Computed values

| Formula | Space group | System | Functional | Remark | Result | experiment |
|---|---|---|---|---|---|---|
| Rh3Co3Nb2 | Fmmm, #69 | - | DFT (r2SCAN) | - | mean density of states in a window of roughly ±0.4 eV centred on EF 0.748 states/eV per atom; highest Γ-point phonon frequency of the simulation cell 273.8 cm^-1; enthalpy of mixing ΔH_mix from the Pm-3m end members NbRh3 and NbCo3 35.68 meV per atom | - |
| Rb4H4TeS3 | Cm, #8 | - | MS1 | - | theoretical Eg (direct) 1.871 eV | - |
| pyrite-type MgO2 | - | (001) in-plane biaxial strain of -2% | evGW0@PBEsol | - | theoretical band-gap energy 8.01 eV | MgO2 (Pa-3): optical gap = 4.41 eV (nanostructure, UV-Vis absorption) |
| γ-PbCsI3 | Pnma, #62 | (001) in-plane biaxial strain of -1% | DFT (r2SCAN) | - | strain energy 0.673 meV per atom; average in-plane stress (tensile positive) -0.237 GPa | - |
| AlGa2N2P | Cm, #8 | - | DFT (PBEsol) | doubtful: the gap is so narrow that the bands may be inverted | conduction-band effective mass 0.34 m0 | - |
| AlAu2Mg | P4/mmm, #123 | - | PET-OMat-S (machine-learned potential) | - | volume 17.3 Å³/atom | - |
| B2 RhAl | Pm-3m | +2% biaxial strain in the (111) plane | optPBE-vdW | - | lowest optical phonon frequency at Γ (imaginary shown as negative) 235.0 cm^-1 | - |
| Al3As2Bi | Imm2, #44 | - | DD-RSH-CAM | - | theoretical band-gap energy 1.21 eV | - |
| In3AlN4 | R-3m | - | optB86b-vdW | - | theoretical band-gap energy 0.73 eV | - |
| spinel Mg2GeO4 | - | uniaxial strain ε = +1.5% along [001] | hybrid DFT (HSE06) | - | volume 10.1 Å³/atom | unstrained Mg2GeO4 (Fd-3m): volume = 10.01 Å³/atom (diffraction) |
| Zn2KBO3Cl2 | R32, #155 | (0001) in-plane biaxial strain of +0.75% | PBE0 | - | theoretical band-gap energy 6.30 eV | unstrained Zn2KBO3Cl2 (R32): optical gap = 6.39 eV (UV absorption) |
| TlK2PO4 | I-42m, #121 | - | mBJ | - | conduction-band effective mass 1.44 m0 | - |
| Cd3MgSeTe3 | Pmm2, #25 | uniaxial strain ε = +1% along [010] | DFT (PBEsol) | - | strain energy 0.396 meV per atom; axial stress under uniaxial loading (tensile positive) 0.395 GPa | - |
| TlNa2KBrCl3 | Pm, #6 | (001) in-plane biaxial strain of +3% | CAM-B3LYP | - | lowest optical phonon frequency at Γ (imaginary shown as negative) 43.79 cm^-1 | - |
| CuLa2Ca | R-3m, #166 | - | DFT (r2SCAN) | - | mass density 4.569 g cm⁻³; mean nearest-neighbour (NN) spacing 3.190 Å; a-axis lattice constant 3.891 Å; length of lattice vector c 31.72 Å; average distance from the Cu site to its 6 nearest neighbors 2.956 Å | - |
| Au2NiIr2 | R-3m, #166 | using the Ir2Cu2Ni cell parameters | DFT (r2SCAN) | without LO-TO splitting | top zone-centre optical mode 350 cm^-1 | - |